[PBEsol] TaAu2 (#191): phonon contribution to the resistivity at T = 300 K along the best-conducting axis = 6.22 μΩ-cm, ρ_max/ρ_min over crystal directions = 4.72, ρ_ph(77 K) from Ziman's resistivity formula = 2.45 μΩ-cm, phonon-limited (1/ρ)(dρ/dT) at T = 300 K = 0.35 % per K, Drude relaxation time at 300 K = 15.1 fs, plasma frequency (PBEsol) = 4.98 eV
[PBEsol] Li2PtIn (#216): phonon contribution to the resistivity at T = 300 K along the best-conducting axis = 8.85 μΩ-cm, ρ_max/ρ_min over crystal directions = 1.00, 300 K nanowire resistivity for a square cross section 8 nm on a side = 22.0 μΩ-cm
[PBEsol] tungsten diboride (#59): phonon contribution to the resistivity at T = 300 K along the best-conducting axis = 7.50 μΩ-cm, ρ_max/ρ_min over crystal directions = 1.67, ρ_ph(77 K) from Ziman's resistivity formula = 0.91 μΩ-cm, phonon-limited (1/ρ)(dρ/dT) at T = 300 K = 0.48 % per K, Drude relaxation time at 300 K = 27.1 fs, plasma frequency (PBEsol) = 4.39 eV
[PBEsol] Pd5SnSi (#123): phonon contribution to the resistivity at T = 300 K along the best-conducting axis = 10.18 μΩ-cm, ρ_max/ρ_min over crystal directions = 1.37, ρ_ph(77 K) from Ziman's resistivity formula = 2.29 μΩ-cm, phonon-limited (1/ρ)(dρ/dT) at T = 300 K = 0.36 % per K, Drude relaxation time at 300 K = 35.5 fs, plasma frequency (PBEsol) = 3.33 eV
[PBEsol] NaSrHg2Sn2 (#187): phonon contribution to the resistivity at T = 300 K along the best-conducting axis = 37.65 μΩ-cm, ρ_max/ρ_min over crystal directions = 1.60, ρ_ph(77 K) from Ziman's resistivity formula = 11.77 μΩ-cm, phonon-limited (1/ρ)(dρ/dT) at T = 300 K = 0.34 % per K, Drude relaxation time at 300 K = 5.5 fs, plasma frequency (PBEsol) = 4.22 eV
[r2SCAN] ThCr2Si2-type LaPd2As2: phonon contribution to the resistivity at T = 300 K along the best-conducting axis = 30.25 μΩ-cm
[r2SCAN] RbYHg4 (#191): phonon contribution to the resistivity at T = 300 K along the best-conducting axis = 50.74 μΩ-cm, ρ_max/ρ_min over crystal directions = 4.87, phonon-limited resistivity at 77 K from the Ziman formula (r2SCAN) = 16.12 μΩ-cm, phonon-limited temperature coefficient of resistivity α (r2SCAN, 300 K) = 0.34 % per K, Drude relaxation time at 300 K (r2SCAN) = 6.9 fs, r2SCAN plasma frequency = 3.21 eV
[r2SCAN] K2Cd2GeAs (#99): phonon contribution to the resistivity at T = 300 K along the best-conducting axis = 18.73 μΩ-cm, ρ_max/ρ_min over crystal directions = 29.26, phonon-limited resistivity at 77 K from the Ziman formula (r2SCAN) = 5.55 μΩ-cm, phonon-limited temperature coefficient of resistivity α (r2SCAN, 300 K) = 0.35 % per K, Drude relaxation time at 300 K (r2SCAN) = 17.6 fs, r2SCAN plasma frequency = 3.18 eV
[r2SCAN] PtTl (P6/mmm): phonon contribution to the resistivity at T = 300 K along the best-conducting axis = 6.93 μΩ-cm, ρ_max/ρ_min over crystal directions = 8.81, phonon-limited resistivity at 77 K from the Ziman formula (r2SCAN) = 3.87 μΩ-cm, phonon-limited temperature coefficient of resistivity α (r2SCAN, 300 K) = 0.339 % per K, Drude relaxation time at 300 K (r2SCAN) = 9.8 fs, r2SCAN plasma frequency = 5.44 eV
[PBEsol] SrPdAs (#194): phonon contribution to the resistivity at T = 300 K along the best-conducting axis = 24.50 μΩ-cm, ρ_max/ρ_min over crystal directions = 13.81, ρ_ph(77 K) from Ziman's resistivity formula = 7.14 μΩ-cm, phonon-limited (1/ρ)(dρ/dT) at T = 300 K = 0.35 % per K, Drude relaxation time at 300 K = 6.4 fs, plasma frequency (PBEsol) = 4.63 eV
[r2SCAN] ZrSi2-type hafnium disilicide: phonon contribution to the resistivity at T = 300 K along the best-conducting axis = 12.11 μΩ-cm, ρ_max/ρ_min over crystal directions = 3.06, phonon-limited resistivity at 77 K from the Ziman formula (r2SCAN) = 1.77 μΩ-cm, phonon-limited temperature coefficient of resistivity α (r2SCAN, 300 K) = 0.402 % per K, Drude relaxation time at 300 K (r2SCAN) = 18.5 fs, r2SCAN plasma frequency = 3.97 eV; vs experiment: plasma energy 1.5 eV (Drude parameters from optical data collated by Nava et al.)